Calculated properties

Mg2LaTaO6 (space group R-3) by r²SCAN -> lattice parameter a 5.572 Å, c-axis length 14.32 Å, crystal density 6.006 g/cc, ⟨d_NN⟩ 2.046 Å, minimum first-shell distance around La 2.415 Å, longest La bond length in the first coordination shell 2.415 Å
WSe2 (space group P-6m2) by r2SCAN+rVV10 -> lattice parameter a 3.304 Å, c-axis length 20.37 Å, crystal density 8.840 g/cc, ⟨d_NN⟩ 2.534 Å, minimum first-shell distance around Se 2.534 Å, longest Se bond length in the first coordination shell 2.534 Å; vs observed: WSe2 (hexagonal, P63/mmc): density = 9.2 g/cm³ (298 K)
PtCu2Te6 (space group P-31m) by r²SCAN -> lattice parameter a 6.973 Å, c-axis length 5.189 Å, crystal density 8.268 g/cc, ⟨d_NN⟩ 2.693 Å
AgTeS2 (space group Pmn21) by r²SCAN -> lattice parameter a 3.652 Å, b 7.483 Å, c-axis length 7.298 Å, crystal density 4.989 g/cc, ⟨d_NN⟩ 2.371 Å, minimum first-shell distance around Te 2.316 Å
V2Se3 (space group C2/m), uniaxially strained by -0.8% along [010] by r2SCAN+D3(BJ) -> lattice parameter a 13.03 Å, b 3.171 Å, c-axis length 11.38 Å, crystal density 5.838 g/cc, ⟨d_NN⟩ 2.455 Å, minimum first-shell distance around Se 2.420 Å
SrInB2O6 (space group R-3) by PBEsol -> lattice parameter a 4.992 Å, c-axis length 17.20 Å, crystal density 4.295 g/cc, ⟨d_NN⟩ 1.564 Å
C6H8N2O2 (space group P21/c), ε_biax = +1% in the (010) plane by HSE06+D3 -> lattice parameter a 4.131 Å, b 8.837 Å, c-axis length 8.872 Å, crystal density 1.474 g/cc, ⟨d_NN⟩ 1.162 Å, minimum first-shell distance around O 1.286 Å; vs observed: C6H8N2O2 (P21/c): a = 3.997, b = 8.918, c = 8.925 Å (single crystal, 173 K, single-crystal X-ray diffraction, on the paper's own axes)
AgIn5 (space group I4/mcm), under 2 GPa by r²SCAN -> lattice parameter a 7.084 Å, c-axis length 11.46 Å, crystal density 7.875 g/cc, ⟨d_NN⟩ 2.946 Å, minimum first-shell distance around Ag 2.865 Å, longest Ag bond length in the first coordination shell 2.986 Å
La3TiO4Cl5 (space group Pnma), ε_biax = -2% in the (100) plane by HSE06 -> lattice parameter a 17.23 Å, b 3.974 Å, c-axis length 14.46 Å, crystal density 4.733 g/cc, ⟨d_NN⟩ 2.405 Å, minimum first-shell distance around La 2.239 Å; vs observed: La3TiO4Cl5 (Pnma): a = 16.76, b = 4.099, c = 14.634 Å (single crystal, single-crystal structure determination, on the paper's own axes)
PdCo2PtGe2 (space group Amm2), at 1.5 GPa by PBEsol -> lattice parameter a 5.161 Å, b 4.424 Å, c-axis length 6.982 Å, crystal density 11.76 g/cc, ⟨d_NN⟩ 2.422 Å, minimum first-shell distance around Ge 2.397 Å
AgScSe2 (space group P3m1) by PBEsol -> lattice parameter a 3.927 Å, c-axis length 6.872 Å, crystal density 5.622 g/cc, ⟨d_NN⟩ 2.592 Å; vs observed: AgScSe2 (orthorhombic, AgErSe2 type, P212121): density = 5.33 g/cm³ (X-ray density)
NbPtS2Se2 (space group R3m), under 3 GPa by r2SCAN+rVV10 -> lattice parameter a 3.432 Å, c-axis length 33.64 Å, crystal density 7.407 g/cc, ⟨d_NN⟩ 2.480 Å, average Pt-site bond length (6 nearest neighbors) 2.465 Å